La4Ga6IF (R3m) was studied in r2SCAN+rVV10, where its volume per atom equals 24.8 Å^3/atom.
Within DFT-r2SCAN, Be₂Ga₂V₆O₂₀·H₂O (P1) is found to have a D_calc of 2.35 g cm⁻³, an energy above the convex hull of competing phases of 37 meV/atom and a cohesive energy of 5.52 eV per atom.
Pd₁₁Ge₂Te₂ (Fd3̄m) was studied in r2SCAN+rVV10, where its D_calc equals 11.06 g cm⁻³, its energy above the convex hull of competing phases equals 8 meV/atom, its cohesive energy equals 4.51 eV per atom and its density of states at the Fermi energy equals 0.45 per eV per atom.
Sr₂₃ZnZr₄O₃₂ (Cm) was studied in DFT-r2SCAN, where its D_calc equals 4.73 g cm⁻³, its energy above the convex hull of competing phases equals 41 meV/atom and its cohesive energy equals 5.70 eV per atom.
Within DFT-r2SCAN, the SrNi₇Al₈ (0001) surface (R3̄m) (without spin polarization) is found to have a work function of 2.25 eV.
Within r2SCAN+U, Aurivillius-phase BaBi₄Ti₄O₁₅ (Cmc2₁) is found to have a calculated smallest direct gap of 3.12 eV. Experiment gives it an optical gap of 3.2 eV (orthorhombic Aurivillius, direct, UV-vis absorption).
Cu₂HgSiSe₄ (I4̄2m) was studied in DFT-r2SCAN, where its ΔHf equals -0.35 eV per atom.
Within DFT-r2SCAN, Hf₅N₂ (C2/c) is found to have a volume per atom of 16.5 Å^3/atom.
Within r2SCAN+U, Mn₂InSbO₆ (R3) is found to have a volume per atom of 11.9 Å^3/atom.
Within the RPA on parting layers (on PBEsol's orbitals, with r2SCAN+D4's spacing and relaxation), LiH2AsO4 (C2/m) is found to have a RPA exfoliation energy of 44.4 meV Å⁻².
Be₃TeSe₂ (I4̄m2) was studied in DD-r2SCANH with spin-orbit coupling, where its smallest vertical gap relative to the band gap Eg, both from DD-r2SCANH equals 0.33 eV.
Within the study of doping limits (r2SCAN, against HSE06's band edges), Mg2Mo3O8 (P63mc) is found to have a p-type pinning level E_pin − E_VBM of 0.49 eV and an n-type doping limit below the CBM of -0.36 eV.
CsKNaTlF₆ (P1̄) was studied in HSEsol, where its calculated smallest direct gap equals 5.71 eV, its calculated energy gap including spin-orbit interaction equals 5.65 eV, its D_calc equals 4.68 g cm⁻³ and its energy above the convex hull of competing phases equals 47 meV/atom.
orthorhombic inverse perovskite Sr₃SiO was studied in an optimally tuned hybrid (PBE-based), where its optimally tuned short-range exact-exchange fraction equals 22.6 % and its spread of the Wannier function used for tuning equals 4.87 Å².
Ni₄ZnGe₃ (R3) was studied in DFT-r2SCAN, where its ΔHf equals -0.20 eV per atom.
Within r2SCAN+rVV10, GeNbSe (C2/m) is found to have a ΔHf of -0.43 eV per atom.
Within DFT-r2SCAN, the Lu₅W₂N₅ (110) surface (I4/mmm) is found to have a work function of 3.19 eV.
the ZnGaAlTeSe₃ (101) surface (P1) was studied in r2SCAN+rVV10, where its surface formation energy equals 0.55 J m-2.
Within DFT-r2SCAN, the Ga₂ZrSe₄ (112̄0) surface (P3m1) is found to have a surface formation energy of 0.68 J m-2.
Within DFT-r2SCAN, the NiSn (100) surface (C2/m) (without spin polarization) is found to have a surface formation energy of 1.09 J m-2.
Within DFT-r2SCAN, the Hf₂ZrOs₃Ir₃Al₃ (112̄0) surface (P3m1) is found to have a surface formation energy of 2.60 J m-2.
B₄As₃S₄ (P312) was studied in G0W0@r2SCAN (with r2SCAN's spin-orbit coupling added), where its calculated G0W0+SOC direct band gap equals 2.55 eV and its calculated energy of the minimum direct gap above Eg in G₀W₀ with SO coupling equals 0.21 eV.
Within DFT-r2SCAN, the cubic SrVO₃ (211) surface (Pm3̄m) is found to have a surface formation energy of 0.94 J m-2.
Within DFT-PBEsol, Sr2Bi2O7 (Imma) is found to have a D_calc of 7.06 g cm⁻³.
CsNaLu₂Te₄ (P6₃/mmc) was studied in DD-RSH-CAM, where its calculated band gap energy Eg from DD-RSH-CAM equals 2.26 eV.
CuBi (Pmma) was studied in r2SCAN+rVV10, where its ΔHf equals 0.08 eV per atom.
Zr₃GaN (Cmcm) was studied in DFT-r2SCAN, where its ΔHf equals -1.19 eV per atom.
AgTe₅ (Cmcm) was studied in r2SCAN+D4, where its incompressibility equals 50 GPa.
rhombohedral GeSe was studied in DFT-HSE06, where its calculated smallest direct gap equals 0.75 eV. As measured, GeSe (Pnma) has a smallest direct gap of 1.15 eV (single crystal, room-temperature absorption).
Within r2SCAN+rVV10, CsHf₄N₅ (R3̄m) is found to have a net spin moment of 0.00 μB per atom.
LiAgZn₄Al₂O₈ (P2₁/c) was studied in DFT-r2SCAN, where its D_calc equals 4.94 g cm⁻³, its energy above the convex hull of competing phases equals 50 meV/atom and its cohesive energy equals 4.57 eV per atom.
Ti2Bi (I41/acd) was studied in DFT-r2SCAN, where its volume per atom equals 21.3 Å^3/atom.